DFT results

B1 hafnium(III) nitride | DFT (PBE) | density of states within about 0.2 eV of the Fermi level: 0.312 states/eV per atom | mean Fermi velocity: 10.64 10⁵ m/s | Drude plasma energy (mean over directions): 9.152 eV | resistivity times mean free path, ρλ (mean over directions): 6.611 10⁻¹⁶ Ω m² [expt.: HfN (Fm-3m): plasma energy = 8.09 eV (film, 295 K, Drude-Lorentz fit to published optical spectra)]
TiZr2NbN4 (P-6m2), on the lattice of HfZr2NbN4 | DFT (r2SCAN) | density of states within about 0.2 eV of the Fermi level: 0.429 states/eV per atom
Ti (Fm-3m) | DFT (PBEsol) | density of states within about 0.2 eV of the Fermi level: 1.654 states/eV per atom | mean Fermi velocity: 3.551 10⁵ m/s | Drude plasma energy (mean over directions): 6.029 eV | resistivity times mean free path, ρλ (mean over directions): 5.263 10⁻¹⁶ Ω m² [expt.: Ti (P63/mmc): plasma energy = 2.52 eV (Drude fit by eye to infrared optical constants)]
rock-salt LaS (Fm-3m), -1.6% biaxial strain in the (001) plane | DFT (PBE) | density of states within about 0.2 eV of the Fermi level: 0.566 states/eV per atom | mean Fermi velocity: 6.947 10⁵ m/s | Drude plasma energy (mean over directions): 5.800 eV | Drude plasma energy (in the basal plane): 5.862 eV | Drude plasma energy (along c): 5.673 eV | resistivity times mean free path, ρλ (mean over directions): 11.07 10⁻¹⁶ Ω m²
Zr2TaSbN4 (P-6m2, No. 187) | DFT (r2SCAN) | density of states within about 0.2 eV of the Fermi level: 0.266 states/eV per atom
NaAu2 (Fd-3m, No. 227) | DFT (PBEsol) | density of states within about 0.2 eV of the Fermi level: 0.228 states/eV per atom | shear modulus (Hill average): 32.33 GPa | Young's modulus (Hill average): 86.37 GPa | elastic constant C11: 118.4 GPa | elastic constant C12: 72.48 GPa | elastic constant C44: 40.65 GPa
body-centered cubic elemental sodium, at 8 gigapascals | DFT (LDA) | density of states within about 0.2 eV of the Fermi level: 0.346 states/eV per atom | mean Fermi velocity: 11.93 10⁵ m/s | shear modulus (Hill average): 6.30 GPa | Young's modulus (Hill average): 17.82 GPa | elastic constant C11: 37.38 GPa | elastic constant C12: 33.77 GPa [expt.: Na (Im-3m) at ambient pressure: C11 = 7.39 GPa (single crystal, 299 K, low reliability), C12 = 6.24 GPa (300 K); Na (bcc, Im-3m) at ambient pressure: shear modulus = 2.53 GPa (298 K), Young's modulus = 6.8 GPa]
cadmium monoxide (Fm-3m, No. 225), [111] axis strained uniaxially by +1.6% | DFT (PBEsol) | density of states within about 0.2 eV of the Fermi level: 0.044 states/eV per atom | energy relative to the unstrained cell: 1.334 meV/atom | uniaxial stress, positive in tension: 2.096 GPa
scandium diboride (P6/mmm, No. 191), in the unit cell of YB2 | DFT (PBEsol) | density of states within about 0.2 eV of the Fermi level: 0.371 states/eV per atom | mean Fermi velocity: 5.527 10⁵ m/s | shear modulus (Hill average): 126.4 GPa | Young's modulus (Hill average): 259.9 GPa | elastic constant C11: 321.4 GPa | elastic constant C12: 7.60 GPa [expt.: unstrained ScB2 (P6/mmm): Young's modulus = 480 GPa (experiment quoted from Levchenko et al.)]
hcp elemental ruthenium | DFT (PBE) | density of states within about 0.2 eV of the Fermi level: 0.820 states/eV per atom | mean Fermi velocity: 6.752 10⁵ m/s
nickeline (nickel monoarsenide), +2% biaxial (11-20) strain at constant perpendicular cell length | DFT (PBE) | density of states within about 0.2 eV of the Fermi level: 0.609 states/eV per atom | mean Fermi velocity: 5.551 10⁵ m/s | energy relative to the unstrained cell: 10.22 meV/atom | mean in-plane stress, positive in tension: 5.306 GPa
CaZn2Sb2 (P-3m1, No. 164) | DFT (PBE) | density of states within about 0.2 eV of the Fermi level: 0.040 states/eV per atom
B2 ZrRu, at 6 gigapascals | DFT (r2SCAN) | density of states within about 0.2 eV of the Fermi level: 0.257 states/eV per atom | mean Fermi velocity: 7.759 10⁵ m/s
TiNbB (P3m1, No. 156), in the unit cell of TiNbC | vdW-DF-cx | density of states within about 0.2 eV of the Fermi level: 0.709 states/eV per atom | mean Fermi velocity: 2.761 10⁵ m/s
Nb2TaCN2 (P3m1) | DFT (PBEsol) | density of states within about 0.2 eV of the Fermi level: 0.397 states/eV per atom | shear modulus (Hill average): 208.2 GPa | Young's modulus (Hill average): 515.1 GPa | elastic constant C11: 587.6 GPa | elastic constant C12: 207.4 GPa | elastic constant C13: 134.7 GPa
TiTaC2 (R-3m, No. 166) | DFT (PBEsol) | density of states within about 0.2 eV of the Fermi level: 0.293 states/eV per atom | mean Fermi velocity: 6.799 10⁵ m/s | shear modulus (Hill average): 222.0 GPa | Young's modulus (Hill average): 534.9 GPa | elastic constant C11: 594.6 GPa | elastic constant C12: 146.6 GPa
IrAl3 (P63/mmc, No. 194), -3% equibiaxial strain in (0001) | optB88-vdW | density of states within about 0.2 eV of the Fermi level: 0.227 states/eV per atom
indium metal (I4/mmm, No. 139) | DFT (r2SCAN) | density of states within about 0.2 eV of the Fermi level: 0.424 states/eV per atom | mean Fermi velocity: 15.78 10⁵ m/s
rhombohedral elemental antimony, +2% biaxial (0001) strain at constant perpendicular cell length | DFT (PBEsol) (remark: doubtful) | density of states within about 0.2 eV of the Fermi level: 0.066 states/eV per atom
fcc iridium, +3% biaxial (001) strain at constant perpendicular cell length | DFT (r2SCAN) | density of states within about 0.2 eV of the Fermi level: 0.966 states/eV per atom | mean Fermi velocity: 7.598 10⁵ m/s | Drude plasma energy (mean over directions): 10.18 eV | Drude plasma energy (in the basal plane): 10.24 eV | Drude plasma energy (along c): 10.04 eV | resistivity times mean free path, ρλ (mean over directions): 3.886 10⁻¹⁶ Ω m² [expt.: Ir (Fm-3m): product of resistivity and mean free path = 3.8 10⁻¹⁶ Ω m² (film, 295 K, by Fuchs' model, Fuchs-Sondheimer fit of resistivity against thickness)]
MoSb (P-6m2, No. 187) | DFT (r2SCAN) | density of states within about 0.2 eV of the Fermi level: 0.430 states/eV per atom | mean Fermi velocity: 5.607 10⁵ m/s | Drude plasma energy (mean over directions): 4.332 eV | Drude plasma energy (in the basal plane): 4.168 eV | Drude plasma energy (along c): 4.644 eV | resistivity times mean free path, ρλ (mean over directions): 15.41 10⁻¹⁶ Ω m²
NbTaMo (I4mm) | DFT (PBE) | density of states within about 0.2 eV of the Fermi level: 0.934 states/eV per atom | mean Fermi velocity: 4.977 10⁵ m/s
CaF2-type platinum dialuminide | DFT (PBE) | density of states within about 0.2 eV of the Fermi level: 0.400 states/eV per atom | mean Fermi velocity: 9.888 10⁵ m/s
Ba2MgWS6 (Fm-3m, No. 225) | DFT (PBEsol) | density of states within about 0.2 eV of the Fermi level: 0.240 states/eV per atom | shear modulus (Hill average): 25.52 GPa | Young's modulus (Hill average): 68.04 GPa | elastic constant C11: 101.9 GPa | elastic constant C12: 50.87 GPa | elastic constant C44: 25.52 GPa